Computed values

Calculations on UNi2Si2 (space group P4/nmm) with PET-OMat-S (machine-learned potential) yield an average volume per atom of 14.7 Å3/atom. When UNi2Si2 (I4/mmm) is measured, the volume is 15.01 Å³/atom (diffraction).

Calculations on ReW2S6 (space group Cm) with r2SCAN+D3(BJ) yield a density ρ of 7.687 g/cc, an average nearest-neighbor distance of 2.392 angstrom, an a-axis length of 12.38 angstrom, a unit-cell parameter b of 3.211 angstrom, a c-axis lattice parameter of 9.530 angstrom and a conventional unit cell angle β of 121.7 deg.

Calculations on Cu3IrIn8 (space group Pm-3m) with optB86b-vdW yield an average volume per atom of 21.3 Å3/atom.

With GGA-PBEsol, we obtain for SnAu (space group R-3m) a density ρ of 11.77 g/cc, an average nearest-neighbor distance of 2.833 angstrom, an a-axis length of 3.754 angstrom and a c-axis lattice parameter of 10.95 angstrom. Experimentally, SnAu (NiAs type, P63/mmc) has a density of 11.6 g/cm³.

With sX-LDA, we obtain for Ag3TeS3F (space group R3m) a calculated lowest direct band-gap energy E_dir of 2.326 eV and a directional harmonic mean hole mass ⟨1/m_h*⟩⁻¹ of 0.662 m0.

Calculations on Cs5AuO2Te (space group P4/mmm) (-1.5% uniaxial strain along [001]) with GGA-PBEsol yield an onset energy of strong light absorption (abs. coeff. 10/μm) of 2.552 eV, a reflectance at 589 nm of 16.67 %, a n(589 nm) of 2.377, an optical constant k at λ = 589 nm of 0.067, a n(193 nm) of 1.551 and an optical constant k at λ = 193 nm of 1.054.

With HSE03, we obtain for LuPd5Al4 (space group P4/mmm) a calculated band-gap energy of 0.00 eV.

Calculations on LuInH4F2 (space group I4/mmm) with HSE yield a density ρ of 4.086 g/cc, an average nearest-neighbor distance of 1.944 angstrom, an a-axis length of 5.587 angstrom, a c-axis lattice parameter of 8.640 angstrom and a mean In-site bond distance (CN = 6) of 1.982 angstrom.

Calculations on FeCo2Sn (space group P4/mmm) with GGA-PBEsol yield a density of states within about 0.2 eV of the Fermi energy of 0.924 states/eV per atom, an avg. Fermi velocity v_F of 2.416 10⁵ m/s, a spin polarisation near the Fermi level of -57.01 %, a largest atomic spin magnetic moment of 2.779 μB, an E_MAE (easy axis > 0) of -0.073 meV per atom and a magnetocrystalline anisotropy energy density (positive for an easy axis) of -0.907 MJ/m³.

With LDA, we obtain for AuCu5P (space group P4/mmm) an average volume per atom of 12.6 Å3/atom.

Calculations on SnCu3O4 (space group Pc) with r²SCAN yield a density of states within about 0.4 eV of the Fermi energy of 0.361 states/eV per atom, a spin polarisation near the Fermi level of -66.34 % and a largest atomic spin magnetic moment of 0.378 μB.

With GGA-PBEsol, we obtain for MgCd3Zn2S6 (space group P3m1) (lattice fixed to that of MgCd3Zn2Se6) a bulk modulus B_0 of 33 GPa.

With r²SCAN, we obtain for Cu2SnTe3 (space group Imm2) (under 2 GPa) a density of states within about 0.2 eV of the Fermi energy of 0.080 states/eV per atom.

Calculations on LiCN (space group Pnma) with HSE yield a calculated lowest direct band-gap energy E_dir of 7.388 eV.

With BEEF-vdW, we obtain for Na2CdSTe (space group P3m1) a wavenumber of the lowest-lying optical phonon at the Brillouin zone centre (negative if imaginary) of 65.30 cm-1.

Calculations on KLiNb2Se6 (space group R3) with SevenNet-0 (machine-learned potential) yield an elastic constant C44 of 3.34 GPa and an isotropic Poisson ratio (VRH) of 0.322.

Calculations on La3TaS7 (space group Cmcm) (biaxially strained by +2% in the (001) plane) with GGA-PBEsol yield an elastic strain energy of 7.577 meV per atom and a mean in-plane stress σ_∥ (positive = tensile) of 2.763 GPa.

Calculations on Ni2AgPb (space group Fm-3m) with HSE (remark: doubtful: it includes the strain energy of another functional's geometry) yield a heat of formation of 0.15 eV per atom.

Calculations on Lu3ScGe4 (space group Cm) with r²SCAN yield an average volume per atom of 20.5 Å3/atom.

With EAM (force field), we obtain for Fe2Co3Pt2Ni (space group Amm2) (remark: doubtful: it relaxed to a cell whose proportions differ from the given one's by over 8%; without LO-TO splitting) a maximum zone-center phonon frequency (no LO-TO splitting) of 328 cm-1.

Calculations on NiAs-type CrS (lattice fixed to that of NbS) with WC yield a magnetic moment of 1.51 Bohr magnetons per atom.

With PET-OMAD-S (machine-learned potential), we obtain for CaZnSb2 (space group I4/mmm) (remark: without LO-TO splitting) a maximum zone-center phonon frequency (no LO-TO splitting) of 196 cm-1.

Calculations on CaLa2O4 (space group Fd-3m) with r²SCAN yield an average volume per atom of 18.6 Å3/atom.

With GGA-PBEsol, we obtain for NiIrGe2 (space group P21/c) (-2.25% biaxial strain in the (001) plane) an average volume per atom of 14.0 Å3/atom.

Calculations on B19 VPt with MEAM (force field) yield an average volume per atom of 14.0 Å3/atom. In experiments on VPt (P4/mmm), the volume is 14.08 Å³/atom (diffraction).

Calculations on AuRhSe2 (space group P63/mmc) (+6.75% [0001]/[11-20] shear strain) with LC-ωPBE yield a calculated band-gap energy of 5.05 eV.

With optPBE-vdW, we obtain for Mg4SeSTe2 (space group Aem2) (remark: without LO-TO splitting) a maximum zone-center phonon frequency (no LO-TO splitting) of 316 cm-1.

With HSE, we obtain for NbRu4Al3 (space group Cmmm) a wavenumber of the lowest-lying optical phonon at the Brillouin zone centre (negative if imaginary) of 149.8 cm-1.

With DD-r2SCANH, we obtain for C6H28N6S6Pb2 (space group P-1) a calculated band-gap energy of 3.79 eV.

Calculations on MgC2 (space group P42/mnm) (+1.5% biaxial strain in the (100) plane) with r²SCAN yield an electron effective mass m* of 0.43 m0.

With PET-OMat-S (machine-learned potential), we obtain for Na2LiCu3Si6 (space group R32) (remark: without LO-TO splitting) a maximum zone-center phonon frequency (no LO-TO splitting) of 495 cm-1.

With vdW-DF-C09, we obtain for Ti2VPtN (space group P4/mmm) a heat of formation of -1.31 eV per atom.